With HSE, we obtain for a (010) slab of cadmium mercury selenide Cd3HgSe4 (space group Pmn21, no. 31) (14.9 Å film) a computed lowest direct band-gap energy E_dir of 1.547 eV.
With r²SCAN+D3(BJ), we obtain for the (111) surface of VRh3 (space group Pm-3m) (8.7 Å film) an electron work function of 5.06 eV.
With GGA-PBEsol, we obtain for the (111) fluorite cerium(IV) oxide surface (9.3 Å film) an ionization energy of 6.31 eV. Experiment gives CeO2 (Fm-3m) an ionisation energy of 7.55 eV (film, (111) face, photoelectron spectroscopy).
With WC, we obtain for a Ru_Cd center in cinnabar-type cadmium(II) telluride (1 in 12) a total magnetization of the cell of 1.963 Bohr magnetons and a largest atomic spin magnetic moment of 1.384 Bohr magnetons.
With HSE, we obtain for a v_Ag× center (site 2 of 3) in silver telluride Ag3Te (space group C2/m, no. 12) (32-atom cell) an electronic density of states near the Fermi level (within about 0.4 eV) of 0.145 states/eV per atom.
With r²SCAN0, we obtain for an As_P center in silver(I) phosphate (space group R3c, no. 161) (1 in 8) a computed largest spacing between adjacent energy levels near the Fermi level of 2.975 eV and a computed energy separation between the highest filled and lowest empty states of 2.975 eV.
Calculations on the (110) intermetallic Sc4ZrAg surface (space group P4/mmm, no. 123) (9.0 Å film) with GGA-PBEsol yield a computed energy band gap of 0.00 eV.
With SOGGA11-X, we obtain for an Al_Ga center (site 2 of 2) in GaSH (space group P1, no. 1) (1 in 8) a computed largest spacing between adjacent energy levels near the Fermi level of 4.898 eV and a computed energy separation between the highest filled and lowest empty states of 4.898 eV.
With r²SCAN, we obtain for a (101) slab of strontium manganese antimonide SrMnSb2 (space group P4/nmm, no. 129) (12.2 Å film) (remark: not the ground state) a magnetization M of 0.92 μB/atom.
Calculations on a (010) slab of cesium ruthenium oxide Cs4RuO4 (space group C2/m, no. 12) (9.9 Å film) with r²SCAN yield a computed energy band gap of 0.24 eV.
Calculations on a N_C center (site 1 of 3) in zirconium niobium carbide Zr4NbC5 (space group R-3m, no. 166) (20% N) with mBEEF yield an electronic density of states near the Fermi level (within about 0.4 eV) of 0.236 states/eV per atom.
With GGA-PBEsol, we obtain for the (110) surface of Hf2PdAu3 (space group P4mm) (4.9 Å film) a computed energy band gap of 0.00 eV.
Calculations on the (100) NbSmNaKO5 surface (space group P4/nmm, no. 129) (5.6 Å film) with r²SCAN (remark: doubtful: it includes the strain energy of another functional's geometry) yield a surface energy per unit area of 0.78 J m⁻².
Calculations on Ca2AgGa5 (space group Cmcm) with PET-MAD-S 1.6 (machine-learned potential) yield a K0 of 54 GPa.
With r²SCAN+rVV10, we obtain for a two-dimensional crystal of iron tantalum sulfide FeTa2S6 (space group C2/m, no. 12) (2 layers) (remark: doubtful) an electron work function of 5.53 eV.
With HSE, we obtain for a v_O× center (site 1 of 3) in strontium pyroantimonate (space group Imma, no. 74) (44-atom cell, from the pure elements) an E_f of 4.22 eV.